DFT results

DD-RSH-CAM run on Mg3BN3 [P63/mmc], Pt substituting for B, 1 in 6 (remark: doubtful) finished: computed max. energy gap near E_F = 1.648 eV, computed energy separation between the highest filled and lowest empty states = 1.648 eV
DSH run on BiTaO4 [P-1], substitutional Fe impurity at the Ta site (site 2 of 2), 25% Fe finished: computed max. energy gap near E_F = 2.762 eV, computed energy separation between the highest filled and lowest empty states = 2.762 eV, total magnetic moment per cell = 5 Bohr magnetons, maximum local spin moment = 4.357 Bohr magnetons; vs experimental value: undoped BiTaO4 (P-1): band gap 2.77 eV (powder, UV-visible diffuse reflectance)
HSE06 run on Cd4HgS2Se3 [P1], substitutional Cl impurity at the S site (next to 4 Cd), 1 in 6 finished: computed max. energy gap near E_F = 1.112 eV, computed energy separation between the highest filled and lowest empty states = 0.000 eV
HSE06+D3(BJ) run on HfTiS2Se2 [C2/m], neutral Ti antisite on the Hf site, 36-atom cell finished: computed max. energy gap near E_F = 0.602 eV, computed energy separation between the highest filled and lowest empty states = 0.602 eV
DD-RSH-CAM run on perovskite LaInO3 finished: computed max. energy gap near E_F = 5.369 eV, computed energy separation between the highest filled and lowest empty states = 5.369 eV
HSE06 run on TiSn2Pt2Se10, neutral vacant Se site (next to 1 Pt and 2 Sn) in a sheet, 30-atom cell finished: computed max. energy gap near E_F = 0.876 eV, computed energy separation between the highest filled and lowest empty states = 0.000 eV
HLE17 run on GaAl2P2Sb [Imm2] finished: computed max. energy gap near E_F = 1.341 eV, computed energy separation between the highest filled and lowest empty states = 1.341 eV
HSE06 run on wolframite-type MgWO4 [P2/c], Ti substituting for W, 1 in 8 (remark: doubtful) finished: computed max. energy gap near E_F = 2.461 eV; vs experimental value: undoped MgWO4 (wolframite, P2/c): band gap 4.06 eV (direct, optical absorption)
HSE06 run on PtN2 [Pa-3], Mn substituting for Pt, 1 in 16 finished: computed max. energy gap near E_F = 1.310 eV, computed energy separation between the highest filled and lowest empty states = 1.310 eV, total magnetic moment per cell = 3 Bohr magnetons, maximum local spin moment = 3.253 Bohr magnetons
HSE06 run on MgHg3Te4 [R3m], substitutional Cd impurity at the Hg site (site 2 of 3), 8.33% Cd finished: computed max. energy gap near E_F = 0.495 eV, computed energy separation between the highest filled and lowest empty states = 0.495 eV
PBEsol run on Cd4HgZn3Se8 [Cm], neutral vacant Cd site (site 1 of 4), 32-atom cell finished: computed max. energy gap near E_F = 0.539 eV, computed energy separation between the highest filled and lowest empty states = 0.000 eV
M11 run on Na3BrI2 [Immm], neutral I antisite on the Br site, 30-atom cell finished: computed max. energy gap near E_F = 9.437 eV, computed energy separation between the highest filled and lowest empty states = 9.437 eV